Computed values

LDA run on BaTiO3 [Amm2] finished: volume per atom = 12.4 Å^3/atom [measured: volume 12.85 Å³/atom (diffraction)]
LDA run on Pb4SnS3Te2 [I4mm] finished: volume per atom = 27.9 Å^3/atom
PET-OMAD-S (machine-learned potential) run on PdAg3Sn4 [P2/m] finished: volume per atom = 21.7 Å^3/atom
PBEsol run on Tl3Cu5O4 [Cm] finished: volume per atom = 16.8 Å^3/atom
PET-MAD-S 1.6 (machine-learned potential) run on InAlPAs [Pmm2] finished: volume per atom = 24.2 Å^3/atom
PBE+D3 run on CsBa2PI2 [P-6m2] finished: volume per atom = 44.9 Å^3/atom
rev-vdW-DF2 run on WPI [P-6m2] finished: volume per atom = 20.4 Å^3/atom
PBE run on Hf2Ge [I4/mcm], biaxially strained by +2% in the (001) plane finished: volume per atom = 20.0 Å^3/atom